Calculated properties

| Compound | Space group | Case | Functional | Result | expt. |
|---|---|---|---|---|---|
| rhombohedral Sb | R-3m | +2.25% biaxial strain in the (11-20) plane, other dimensions held | DFT (PBEsol) | average distance from each atom to its closest neighbor 2.931 angstrom; minimum first-shell coordination distance d_min of Sb 2.931 angstrom; largest Sb–ligand distance in the first coordination shell 3.407 angstrom | - |
| NaPO3 | R3m | - | rev-vdW-DF2 | V/N 14.5 Å3/atom | NaPO3 (P21/c): volume 13.12 Å³/atom (diffraction) |
| Hf1 O9 Pb3 Ti2 | Cmmm, orthorhombic | - | r2SCAN meta-GGA | unit cell dimension a 5.657 angstrom; unit-cell edge length b 16.96 angstrom; cell parameter along the c axis 4.020 angstrom; density 8.955 g/cc; average distance from each atom to its closest neighbor 2.099 angstrom | - |
| Ga3 In1 Se2 Te2 | P3m1, trigonal | -1% isotropic strain within the (0001) plane | HSE06@PBE | theoretical E_g (direct) 1.055 eV | - |